Computed values

crystal  space group  case  measured  method  remark  result
Cs2TeI6  Fm-3m  -  -  PW91  -  mean atomic volume 47.5 Å³ per atom
potassium yttrium zirconium oxide KYZr2O6  No. 123  -  -  DFT (r2SCAN)  -  mass per unit volume 4.907 g/cm^3; mean distance to the closest neighbouring atom 2.205 angstrom; lattice parameter a 4.080 angstrom; c-axis length 8.264 angstrom; average distance from the Zr site to its 6 nearest neighbors 2.068 angstrom
yttrium scandium aluminum nitride YSc3AlN5  No. 160  -  -  DFT (PBEsol)  -  mass per unit volume 4.746 g/cm^3; mean distance to the closest neighbouring atom 2.221 angstrom; lattice parameter a 3.171 angstrom; c-axis length 38.66 angstrom; average distance from the Al site to its 6 nearest neighbors 2.145 angstrom
indium gallium oxide InGaO3  No. 155  -  InGaO3 (β-Ga2O3 type, C2/m): band gap = 3.3 eV (approximate)  DFT-LDA  -  calculated band gap Eg 1.78 eV
Nb2W2Se5Te3  No. 156  -  -  DFT (PBEsol)  -  electronic density of states near the Fermi level (within about 0.4 eV) 0.425 states/eV per atom
TiWNi3Al3  R3m  -  -  SevenNet-l3i5 (machine-learned potential)  -  lowest Γ-point phonon frequency excluding acoustic modes (imaginary reported as negative) 74.10 1/cm
AlSb  F-43m  +1.2% biaxial strain in the (111) plane  unstrained AlSb (zincblende, F-43m): hole mass = 0.4 m_e (300 K)  DFT (PBEsol)  -  harmonic mean of the directional hole effective masses 0.168 m_0; elastic strain energy 2.910 meV per atom; ⟨σ∥⟩ (tension positive) 1.335 GPa
lead tin ruthenium oxide Pb3SnRu2O9  No. 123  +1% biaxial strain parallel to (110)  -  DFT (PBEsol)  doubtful: the average over energy may be far from the value at the Fermi level itself, and can even change the other way  electronic density of states near the Fermi level (within about 0.4 eV) 0.387 states/eV per atom; spin polarization ratio near the Fermi energy -16.15 %
Zr4S7Se  No. 160  -  -  DFT (PBEsol)  doubtful: the gap is so narrow that the bands may be inverted  harmonic mean of the directional hole effective masses 0.457 m_0
Ag2ClI  No. 156  -  -  revPBE+SOC  -  me* 0.23 m_0
Ba2SeS  No. 123  +1.2% biaxial strain parallel to (001)  -  DFT (PBEsol)  -  lowest Γ-point phonon frequency excluding acoustic modes (imaginary reported as negative) 56.09 1/cm
Ca2CoO2Cl2  No. 139  -  -  DFT (PBEsol)  -  spin polarization ratio near the Fermi energy -78.40 %; largest atomic spin magnetic moment 1.892 μB
neodymium zinc titanium oxide Nd2ZnTiO6  No. 123  -  -  MACE-MPA-0 (machine-learned potential)  -  mean atomic volume 12.2 Å³ per atom
CsGeI2Br  No. 123  -  -  DFT (r2SCAN)  -  me* 0.10 m_0
gallium sulfide GaS  No. 186  -  GaS (P63/mmc): volume = 21.57 Å³/atom (diffraction)  PBE+D3(BJ)  -  mean atomic volume 21.7 Å³ per atom
AlGaHfMoO8  No. 8  ε_biax = +2.4% in the (010) plane, all other strains zero  -  GLLB-SC  doubtful  me* 2.33 m_0